## HgO in P3221
PBEsol+D3(BJ)-ATM results
calculated smallest direct gap: 1.436 eV

## Br₃Cl₃Cs₂Ti in R3m, rhombohedral, at 4.5 GPa
PBE results
calculated smallest direct gap: 1.497 eV

## BiGeSbTe₄ in R3m, rhombohedral
HSE06 results
remark: doubtful: the step to a band edge, which was taken from another method's bands, may not hold here
calculated smallest direct gap: 0.491 eV
expt.: BiGeSbTe4 (trigonal, R-3m): band gap 0.2 eV

## Hf₂S₈TiZr in P2/m, monoclinic, +4.5% uniaxial strain along [010]
HSE06 results
calculated smallest direct gap: 1.241 eV

## Al₃AsPSb in Cm, monoclinic
PBE+D4 results
calculated smallest direct gap: 0.883 eV

## Br₃Li₆N in I4/m, tetragonal, started as Cm
LDA results
calculated smallest direct gap: 2.549 eV

## titanium nitride fluoride in F4̄3m, cubic
HSE06 results
calculated smallest direct gap: 3.758 eV

## AsHfI in P3m1, trigonal, +1% biaxial strain in the (0001) plane
GW (G0W0 from PBE) results
calculated smallest direct gap: 2.496 eV

## InAl3P4 in Amm2
PBEsol0 results
calculated smallest direct gap: 2.898 eV

## As₃Ga₄In₄P₅ in Cm, monoclinic
HSE06 results
calculated smallest direct gap: 1.096 eV

## rocksalt strontium monosulfide in Fm3̄m, cubic, at 3 GPa
TASK results
calculated smallest direct gap: 4.371 eV
expt.: SrS (NaCl structure, Fm-3m) at ambient pressure: smallest direct gap 4.83 eV (2 K, at X)

## K₆S₄Zn in P6₃mc, hexagonal, on the lattice of K6ZnSe4
RPBE+D3(BJ) results
calculated smallest direct gap: 1.907 eV

## Zr2GeSiO8 in I-4, +1.5% biaxial strain in the (110) plane
HSE06@PBE results
calculated smallest direct gap: 6.108 eV

## Ba2H3NS6 in P-62m
HSE06@PBE results
calculated smallest direct gap: 1.716 eV

## Hf₄S₂Se₈Zr in P3̄m1, trigonal
PBE results
calculated smallest direct gap: 1.101 eV

## O₆SnSr₂Zr in I4/m, tetragonal
HSE03 results
calculated smallest direct gap: 5.283 eV

## MoS₂Se₂W in P3m1, trigonal
LDA results
calculated smallest direct gap: 1.458 eV
expt.: MoS2Se2W (alloy, P63/mmc): optical gap 1.74 eV (nanostructure, UV-Vis absorbance)

## MgO₃Zn₂ in P3m1, trigonal, at 6 GPa
GW (G0W0 from PBE) results
calculated smallest direct gap: 2.769 eV
expt.: MgO3Zn2 (alloy, P63mc): band gap 3.99 eV (film, optical transmission)

## Hf₃O₈Sn in Cmmm, orthorhombic
PBE0@PBE results
calculated smallest direct gap: 4.555 eV

## GaAl2BN4 in Pmm2
HSE06@PBE results
calculated smallest direct gap: 3.845 eV

## β-silicon(IV) bromide, +1% biaxial strain in the (100) plane
HSE06@PBE results
calculated smallest direct gap: 5.439 eV

## GaAlAsSb in Pmm2, on the lattice of GaAlPSb
PBE results
calculated smallest direct gap: 0.497 eV

## In₂SSe, 2D sheet
HSE03 results
calculated smallest direct gap: 2.259 eV

## RbAgO in I4/mmm, -1.5% biaxial strain in the (001) plane, other dimensions held
HSE06@PBE results
calculated smallest direct gap: 3.040 eV

## Hf₂S₃Se₃Ti, 2D sheet, on the lattice of Hf2ZrS3Se3
SCAN results
calculated smallest direct gap: 0.674 eV

## SnGe3SSe3 in Pm, at 2 GPa
HSE06 results
calculated smallest direct gap: 1.288 eV

## ClIIn₂ in Amm2, orthorhombic, +2.4% biaxial strain in the (001) plane
HSE06 results
calculated smallest direct gap: 1.816 eV

## As₂CaGaLi in P3m1, trigonal, -3.6% biaxial strain in the (0001) plane
r2SCAN0 results
calculated smallest direct gap: 1.580 eV

## YGaAl2N4 in P2/m
PBEsol results
calculated smallest direct gap: 1.378 eV

## lunar caustic in R3m, rhombohedral, on the lattice of KNO3
GW (G0W0 from PBE) results
calculated smallest direct gap: 4.502 eV

## CdMgSe₄Zn₂ in Pm, monoclinic, on the lattice of MgCdZn2S4
mBJ results
calculated smallest direct gap: 3.028 eV

## TeSe11 in C2, -1.2% biaxial strain in the (001) plane
PBE+D3(BJ) results
calculated smallest direct gap: 0.254 eV